- Cd7GeTe8 (P3m1): HSE06+D3 calculated bandgap 0.94 eV
- ordered Mg0.5Zn0.5O (P3m1): AFQMC on cohesion (with the RPA's size correction) auxiliary-field QMC cohesive energy E_coh 4.45 eV/atom, relative correlation contribution to the cohesive energy 34 %
- KCN (R3m): a fit to the RPA's screening (on r2SCAN's bands) inverse screening length 1.37 Å⁻¹
- Ge3TaSb23Se43 (R3): r2SCAN+rVV10 net spin moment 0.00 Bohr magnetons per atom
- YPt5Al2 (I4/mmm): r²SCAN formation energy from the elements -1.14 eV/atom
- Bi4MnFe3O12 (Cc): r²SCAN calculated density 8.36 g cm⁻³, formation energy ΔEcp relative to the most competing phases 26 meV/atom, cohesive energy Ec 4.54 eV/atom
- NbV4CrAu2 (P-4m2), (001) face: r²SCAN surface energy γ 2.21 J m-2
- Mn2Fe4O3(PO4)3 (C2/c): HSE average altermagnetic spin splitting (HSE06) 0.189 eV
- CoHf2Se6 (P-3m1): r2SCAN+rVV10 (remark: the magnetic order is undecided) maximum local moment m_max 0.94 μB, volume magnetization μ0M 0.03 T, abs(P(EF)) 83 %, ferromagnetic stabilization energy relative to the lowest competing magnetic order 3 meV per magnetic atom
- PbNi2TiO6 (R3): r2SCAN+U bulk modulus 180 GPa
- CoTiN (P4/nmm): r²SCAN calculated density 6.56 g cm⁻³, cohesive energy Ec 5.94 eV/atom, D(EF) 0.408 per eV per atom
- Ca2SnS4 (I-42d), (112) face: r2SCAN+rVV10 surface energy γ 0.64 J m-2
- RuV2O5 (P2/c): r2SCAN+U calculated density 5.64 g cm⁻³, formation energy ΔEcp relative to the most competing phases 57 meV/atom
- ordered Sr0.5Ca0.5S (R-3m): r²SCAN modulus of rigidity 38 GPa, E 94 GPa
- Fe3ScO6 (R32): HSE calculated bandgap 3.50 eV
- WFe2 Laves phase, (11-20) face: r²SCAN work function 4.24 eV
- AgAlO2 (I-4m2): r²SCAN calculated density 5.09 g cm⁻³, formation energy ΔEcp relative to the most competing phases 141 meV/atom, cohesive energy Ec 5.08 eV/atom
- Fe6AlGe (P4/mmm): PBEsol+DMFT at 600 K with a fixed double counting, paramagnetic band gap of the paramagnetic state from DMFT 0.0 eV, mass enhancement m*/m from DFT+DMFT 4.29, linear specific-heat coefficient γ (DMFT, per f.u.) 251.4 mJ/(mol K²), highest DMFT-calculated instantaneous local moment along the quantization axis 2.27 μB, largest PM-state long-lived site magnetic moment along one axis calculated with DMFT 1.68 μB
- ordered Sn0.5Si0.5O2 (P21): r2SCAN+rVV10 calculated density 5.02 g cm⁻³, cohesive energy Ec 5.67 eV/atom
- MoBr3 (Fddd): r2SCAN+U+rVV10 average volume per atom 29.1 Å³ per atom; vs expt.: MoBr3 (Pmmn): volume 28.53 Å³/atom (diffraction)
- ScWP2 (P1): r2SCAN+rVV10 average volume per atom 16.7 Å³ per atom
- HfTi3O5 (P-1): r2SCAN+U net spin moment 0.00 Bohr magnetons per atom
- Si(SO4)2 (R-3): r2SCAN+rVV10 calculated density 2.99 g cm⁻³, cohesive energy Ec 4.79 eV/atom
- TaVMn2 (Fm-3m): r²SCAN bulk modulus 252 GPa
- spinel CoCr2O4 (Fd-3m): r2SCAN+U net spin moment 0.43 Bohr magnetons per atom; vs expt.: saturation moment per atom 0.0257 μB (spinel, 0 K)
- orthorhombic MnCoSi (Pnma), (210) surface: r²SCAN work function 4.73 eV
- FeCr2O4 (I41/amd): a test of r2SCAN+U's magnetic order (no splitting calculated) average altermagnetic spin splitting (HSE06) 0.000 eV
- Mg2SiO4 (I-42d): r²SCAN modulus of rigidity 40 GPa, E 99 GPa; vs expt.: Mg2SiO4 (olivine, Pnma): shear modulus 81.64 GPa (single crystal, 298 K, Hill average from single-crystal elastic constants, ultrasonic pulse); Mg2SiO4 (orthorhombic, Pnma): Young's modulus 201 GPa (polycrystal, 293 K)
- Ti7Ru6Os3Sb4 (R-3m): r²SCAN calculated density 10.27 g cm⁻³, formation energy ΔEcp relative to the most competing phases 25 meV/atom, cohesive energy Ec 5.92 eV/atom
- SrCaFe2As3P (Pm): r2SCAN with spin-orbit coupling average spin splitting at the Fermi level (r2SCAN) 17 meV
- PdPtS2 (R-3): HSE average volume per atom 22.6 Å³ per atom
- NiFe2SiO6 (P-1): HSE formation energy from the elements -2.04 eV/atom